Calculations on the sodium chromium titanium telluride Na3Cr2TiTe6 (C2/m) with r2SCAN+rVV10 yield a computed Eg of 0.11 eV.

With hybrid DFT (HSE06), we obtain for the yttrium nickel phosphide YNiP (P-6m2) a computed Eg of 0.00 eV.

Calculations on Sr4AsPBr2 (P2/m) with r2SCAN+rVV10 yield a computed Eg of 1.66 eV.

Calculations on C16H15ClN2O (P-1) with hybrid DFT (HSE06) yield a computed Eg of 2.45 eV.

With hybrid DFT (HSE06), we obtain for FrBi(CO3)2 (C2/c) a computed Eg of 5.73 eV.

With DFT (r2SCAN), we obtain for ordered RuGe0.5Si0.5 (Fm-3m) a computed Eg of 0.00 eV. As measured, RuGe0.5Si0.5 (alloy, P213) has a band gap of 0.2 eV (electrical transport).

Calculations on C12H36AgBiI12N4 (P-1) with hybrid DFT (HSE06) yield a computed Eg of 2.92 eV.

With hybrid DFT (HSE06), we obtain for the potassium cadmium neptunium selenide K2CdNpSe4 (P2/m) a computed Eg of 1.71 eV.

Calculations on the lithium indium protactinium chloride LiInPaCl6 (P-31c) with hybrid DFT (HSE06) yield a computed Eg of 3.35 eV.

Calculations on PrPdPb (P-62m) with DFT (r2SCAN) (remark: 4f levels left out) yield a computed Eg of 0.00 eV.

With hybrid DFT (HSE06), we obtain for the rubidium aluminum tungsten oxide RbAlW2O8 (P-3m1) a computed Eg of 6.31 eV.

With hybrid DFT (HSE06), we obtain for Cs2PbCl3F (Immm) a computed Eg of 3.72 eV.

With hybrid DFT (HSE06), we obtain for chalcopyrite CuGaSe2 (I-42d) a computed Eg of 1.35 eV. In experiments on it, the band gap is 1.68 eV (bulk).

Calculations on the cesium manganese tantalum sulfide Cs2MnTaS4 (Fddd) with hybrid DFT (HSE06) yield a computed Eg of 0.56 eV.

With hybrid DFT (HSE06), we obtain for BaPuAu2Sn2 intermetallic (P-3m1) a computed Eg of 0.00 eV.

Calculations on the lithium thallium osmium bromide LiTlOsBr6 (P-31c) with hybrid DFT (HSE06) yield a computed Eg of 1.49 eV.

Calculations on Ta2Nb9 intermetallic (C2/m) with DFT (r2SCAN) yield a computed Eg of 0.00 eV.

With hybrid DFT (HSE06), we obtain for LiGeN (P63mc) a computed Eg of 2.22 eV.

Calculations on the bismuth mercury nitride BiHgN (C2/m) with hybrid DFT (HSE06) yield a computed Eg of 0.00 eV.

With hybrid DFT (HSE06), we obtain for RbZn2(SeO3)2(OH) (P-1) a computed Eg of 5.82 eV.

With hybrid DFT (HSE06), we obtain for the silver titanium sulfide AgTi2S4 (Fd-3m) a computed Eg of 0.00 eV.

With hybrid DFT (HSE06), we obtain for C3H7N2NaO5 (P2_12_12_1) a computed Eg of 5.40 eV.

Calculations on the nickel rhodium antimonide Ni2RhSb (I-4m2) with hybrid DFT (HSE06) yield a computed Eg of 0.00 eV.

Calculations on C12H28N12O2 (P-1) with hybrid DFT (HSE06) yield a computed Eg of 3.58 eV.

With hybrid DFT (HSE06), we obtain for the thallium strontium plutonium bromide TlSrPuBr6 (P-31c) a computed Eg of 3.35 eV.

Calculations on the lithium cerium tin sulfide Li2CeSnS4 (P2/m) with hybrid DFT (HSE06) yield a computed Eg of 0.00 eV.

With hybrid DFT (HSE06), we obtain for the potassium actinium chloride KAc2Cl7 (R-3m) a computed Eg of 6.37 eV.

Calculations on the copper gallium oxide CuGa2O4 (I4_1/amd) with r2SCAN+U yield a computed Eg of 1.53 eV. As measured, CuGa2O4 (amorphous) has an optical gap of 3.59 eV (film, as-deposited by RF sputtering, not crystallized, Tauc plot).

Calculations on the zirconium platinum sulfide Zr3PtS (Cmcm) with DFT (r2SCAN) yield a computed Eg of 0.00 eV.

With DFT (r2SCAN), we obtain for NbFeRhPt intermetallic (Pmmm) a computed Eg of 0.00 eV.

With DFT (r2SCAN), we obtain for TaPd6Ga intermetallic (P4/mmm) a computed Eg of 0.00 eV.

Calculations on LaYIn2 intermetallic (Fm-3m) with DFT (r2SCAN) yield a computed Eg of 0.00 eV.